First-principles data

When the (100) surface of Cu2Zn (space group I4/mmm) (5.3 Å film) is calculated with WC (remark: doubtful: it includes the strain energy of another functional's geometry), the surface energy per unit area is 1.57 J m-2.

When the (111) surface of nickel arsenide NiAs2 (space group Fm-3m) (16.7 Å film) is calculated with PW91 (remark: doubtful: it includes the strain energy of another functional's geometry), the surface energy per unit area is 0.54 J m-2.

When a neutral N interstitial in γ-Si3N4 (space group Fd-3m) (28-atom cell) is calculated with HSEsol, the theoretical largest spacing between adjacent energy levels near the Fermi level is 1.130 eV and the theoretical highest occupied to lowest unoccupied eigenvalue gap is 0.000 eV. As measured, undoped Si3N4 (cubic spinel, Fd-3m) has a band gap of 4.8 eV (powder, soft X-ray absorption and emission spectroscopy).

When the zinc cadmium indium oxide ZnCdIn4O8 (space group F-43m) is calculated with WC, the mean atomic volume is 13.3 Å3/atom.

We ran PBE on the (100) surface of NbWO4 (space group I-4m2) (4.0 Å film) and found that its surface energy per unit area is 0.94 J m-2.

When a neutral In vacancy in a sheet of indium sulfide InS (36-atom cell) is calculated with HSE06, the ionisation energy is 6.41 eV.

When a neutral In-on-P antisite in Pt5InP (space group P4/mmm) (28-atom cell) is calculated with PBE, the avg. 1NN radial relaxation around the defect (+ outward, − inward) is 0.148 Å and the largest host-atom relaxation distance is 0.148 Å.

We ran SCAN on C3 N3 Ta2 W4 (space group Cm) (remark: doubtful: it includes the strain energy of another functional's geometry) and found that its E_f is -0.48 eV per atom.

When the (100) surface of orthorhombic PtSi (space group Pnma) (8.4 Å film) is calculated with optB88-vdW, the average DOS within approximately ±0.2 eV of the Fermi level is 0.344 states/eV per atom.

When the cesium cadmium mercury chloride Cs2CdHgCl6 (space group Fm-3m) is calculated with PBEsol (remark: doubtful: the cell and its end members may not have kept one structure), the enthalpy of mixing ΔH_mix from the Pm-3m end members CsCdCl3 and CsHgCl3 is 4.178 meV atom⁻¹.

We ran LDA on neutral Ti on the Hf site in hafnium titanium carbide HfTiC2 (space group R-3m) (28-atom cell, from the pure elements) and found that its formation enthalpy is 0.30 eV.

When the (110) surface of PdNi3 intermetallic (space group Pmmm) (8.3 Å film) is calculated with WC, the total magnetic moment per atom is 0.61 Bohr magnetons per atom.